DFT results

AuNiP (space group P4/nmm, No. 129), at the lattice parameters of RhNiP
functional: TM
DOS within ~0.2 eV of E_F: 0.566 states/eV per atom

Pt3Al (space group Pm-3m, No. 221)
functional: PET-MAD-S 1.6 (machine-learned potential)
volume per atom: 14.8 Å³ per atom

Y4Au4SiGe3 (space group Cm, No. 8), under biaxial strain of +2.4% in the (010) plane, other dimensions fixed
functional: PBEsol
DOS within ~0.4 eV of E_F: 0.390 states/eV per atom
strain-induced change in total energy: 15.45 meV per atom
mean in-plane normal stress in the tension-positive convention: 4.832 GPa

Na5CuO2Te (space group P4/mmm, No. 123), +2.4% shear deformation between [100] and [001]
functional: DD-r2SCANH
theoretical lowest direct band-gap energy E_dir: 3.825 eV

Pt2Ti3Si4 (space group P3m1, No. 156)
functional: PET-OMat-S (machine-learned potential)
min. optical phonon freq. at Γ (imag. as negative): 68.67 cm⁻¹

PbSnMgTe3 (space group Imm2, No. 44)
functional: HSE06
volume per atom: 31.1 Å³ per atom

HfNiGeSi (space group P4/nmm, No. 129)
functional: MACE-MPA-0 (machine-learned potential)
min. optical phonon freq. at Γ (imag. as negative): 88.66 cm⁻¹

C4Te6 (space group P2_1/c, No. 14), under 2 GPa pressure
functional: r2SCAN+D3(BJ)
min. optical phonon freq. at Γ (imag. as negative): 34.26 cm⁻¹

Ni3AgCu2Al2 (space group R3m, No. 160), at the lattice parameters of Ni3AgCu2Sn2
functional: HSE06
theoretical electronic band gap: 0.00 eV

CuAu-ordered copper indium disulfide, -0.8% equibiaxial strain in (001)
functional: rMS-RPBEl
onset energy of strong light absorption (abs. coeff. 10/μm): 1.730 eV
power reflection coefficient at 589 nm: 25.81 %
refractive index at 589 nm: 2.815
k (589 nm): 0.789
refractive index at 193 nm: 1.924
k (193 nm): 1.713
measured: unstrained CuInS2 (chalcopyrite, I-42d): refractive index = 2.6

MnGa2BiO8 (space group Cmmm, No. 65)
functional: PBEsol
DOS within ~0.4 eV of E_F: 0.274 states/eV per atom
spin polarization P close to the Fermi level: 63.87 %
arithmetic mean of the Voigt and Reuss shear moduli: 81.81 GPa
E_VRH: 214.5 GPa
maximum local spin moment: 1.895 Bohr magnetons
polycrystalline Poisson's ratio ν (Hill average): 0.311

Cr5Fe (space group Cmmm, No. 65)
functional: MEAM (force field)
arithmetic mean of the Voigt and Reuss shear moduli: 107.6 GPa
E_VRH: 272.0 GPa
polycrystalline Poisson's ratio ν (Hill average): 0.264
longitudinal wave velocity of the polycrystalline aggregate: 6.763 km s⁻¹
aggregate shear-wave velocity V_S: 3.830 km s⁻¹
Debye temperature (elastic): 555.1 K

RbInBiH (space group P3m1, No. 156)
functional: r2SCAN+rVV10
formation energy per atom: -0.33 eV/atom

Hf2Mn3Fe (space group R-3m, No. 166), +0.75% equibiaxial strain in (10-10)
functional: PBEsol
magnetic moment: 0.54 μB/atom

CrAu6In (space group P4/mmm, No. 123), collinear AFM, moments changing sign from one (100) plane to the next
functional: PBEsol
magnetic moment: 0.00 μB/atom

9R-ZnS (space group R3m)
functional: Stillinger-Weber (force field)
volume per atom: 19.7 Å³ per atom
measured: ZnS (8-layer polytype, P63mc): volume = 19.71 Å³/atom (diffraction)